Calculated properties

[evGW0@r²SCAN] PdSiSe3 in C2/m: theoretical band gap = 2.15 eV
[PBEsol+DMFT] FeCo5Al2 in I4/mmm: largest lasting moment of a d shell in the paramagnet = 2.461 μB, largest instantaneous moment of a d shell = 2.712 μB
[r²SCAN+D3(BJ)] KSbI4 in C2/m, +1.5% biaxial strain in the (100) plane: energy relative to the unstrained cell = 1.254 meV/atom, mean in-plane stress, positive in tension = 0.319 GPa
[r2SCAN meta-GGA] CaLa2PbO6 in R-3: onset of strong absorption (10 per μm) = 3.760 eV, reflectance at 589 nm = 13.82 %, refractive index at 589 nm = 2.184, extinction coefficient at 589 nm = 0.000, refractive index at 193 nm = 2.822, extinction coefficient at 193 nm = 1.257
[MVS] ordered Ta1.5Nb1.5W in Imm2, at 12 GPa: density of states within about 0.2 eV of the Fermi level = 0.945 states/eV per atom
[DFT (PBEsol)] intermetallic Pd6IrPt in P4/mmm: density of states within about 0.2 eV of the Fermi level = 1.684 states/eV per atom
[vdW-DF] SrPdCuAsSb in P4/nmm (remark: doubtful): density of states within about 0.2 eV of the Fermi level = 0.396 states/eV per atom
[DFT (PBEsol)] intermetallic Nb3Co8Pt in P3m1, at 12 GPa: volume = 11.5 Å³/atom
[DFT (PBEsol)] B6NP4As in P3m1: theoretical smallest direct gap = 0.153 eV
[PET-OMat-S (machine-learned potential)] intermetallic Rh5Pd in P-3m1: energy of formation = 0.02 eV/atom
[rev-vdW-DF2] bismuth orthotantalate in C2/m: volume = 14.4 Å³/atom; vs measured: BiTaO4 (Pnna): volume 13.72 Å³/atom (diffraction)
[DFT (PBEsol)] rubidium nickel fluoride Rb2NiF5 in P4/mmm, spins ferromagnetic (remark: doubtful): energy of formation = -2.31 eV/atom
[HSE06 hybrid DFT] potassium palladium mercury chloride K2PdHg2Cl8 in C2/m (remark: doubtful): mean electron mass = 1.62 m_e
[r2SCAN meta-GGA] BeAg2SiS4 in C2, I-4 order: theoretical band gap = 2.69 eV
[r²SCAN+D3(BJ)] As8Te3 in R-3m, at 1 GPa: lattice constant a = 3.875 Å, lattice constant c = 59.71 Å, density = 6.302 g/cm³, mean distance to the nearest neighbour = 2.671 Å, shortest distance from As to its first shell of neighbours = 2.554 Å, longest distance from As to its first shell of neighbours = 2.936 Å
[PET-OMat-S (machine-learned potential)] ZrSiC2 in P63mc: elastic constant C44 = 25.79 GPa, Poisson's ratio (Hill average) = 0.344, longitudinal speed of sound in a polycrystal = 7.134 km/s, transverse speed of sound in a polycrystal = 3.474 km/s, elastic Debye temperature = 487.3 K
[DFT (PBEsol)] lead tin telluride PbSn4Te5 in I4/m: density = 6.945 g/cm³, mean distance to the nearest neighbour = 3.137 Å, lattice constant a = 9.994 Å, lattice constant c = 6.320 Å, mean distance from the Te site to its 6 nearest neighbours = 3.161 Å
[SevenNet-l3i5 (machine-learned potential)] TiTa2SiC4 in R3m (remark: without LO-TO splitting): top optical phonon = 667 cm-1
[r2SCAN meta-GGA] SbInF6 in R-3, -0.75% biaxial strain in the (0001) plane (remark: doubtful): mean electron mass = 0.61 m_e
[rigid-ion Morse (force field)] ilmenite-type zinc metasilicate in R-3, +1.2% uniaxial strain along [0001]: volume = 9.1 Å³/atom; vs measured: unstrained ZnSiO3 (C2/c): volume 11.05 Å³/atom (diffraction)
[HSE06 hybrid DFT] intermetallic NbMo8 in I4/mmm, +0.5% biaxial strain in the (001) plane: density of states within about 0.2 eV of the Fermi level = 0.404 states/eV per atom
[r2SCAN meta-GGA] WMo2S4Se2 in P3m1 (remark: doubtful: it includes the strain energy of another functional's geometry): energy of formation = -0.84 eV/atom
[DFT (PBEsol)] Ti3Ir in Immm: volume = 15.2 Å³/atom; vs measured: Ti3Ir (Pm-3n): volume 15.64 Å³/atom (diffraction)
[MACE-MPA-0 (machine-learned potential)] strontium lead sulfide Sr2PbS3 in Immm: shear modulus (Hill average) = 28.85 GPa, Young's modulus (Hill average) = 72.20 GPa, highest zone-centre vibration of the computed cell = 221.5 cm⁻¹, Poisson's ratio (Hill average) = 0.251, longitudinal speed of sound in a polycrystal = 4.252 km/s, transverse speed of sound in a polycrystal = 2.451 km/s
[DFT-LDA] magnesium scandium oxide Mg2Sc6O in Fm-3m, at 3 GPa: density of states within about 0.2 eV of the Fermi level = 1.036 states/eV per atom
[SCAN+rVV10] Hf2AlSi2 in Immm (remark: doubtful: it includes the strain energy of another functional's geometry): energy of formation = -0.65 eV/atom
[GLLB-SC] elemental sulfur in P3221, at 1 GPa: hole mass (harmonic mean over directions) = 1.627 m_e
[SCAN+rVV10] Sb3Ga3N5As in P3m1: density of states within about 0.4 eV of the Fermi level = 0.214 states/eV per atom
[HSE06 hybrid DFT] OsTlI6 in R-3m: largest spin moment on one atom = 0.932 μB
[DFT-LDA] lanthanum aluminum oxide LaAlO in P4/nmm: density of states within about 0.2 eV of the Fermi level = 0.561 states/eV per atom
[r2SCAN meta-GGA] ordered InBr0.8I0.2 in C2/m: density = 4.545 g/cm³, mean distance to the nearest neighbour = 3.237 Å, lattice constant a = 15.53 Å, lattice constant b = 4.740 Å, lattice constant c = 11.61 Å, β of the conventional cell = 119.2 °
[DFT (PBEsol)] gold copper tin telluride AuCuSnTe3 in P21/m: energy of formation = -0.09 eV/atom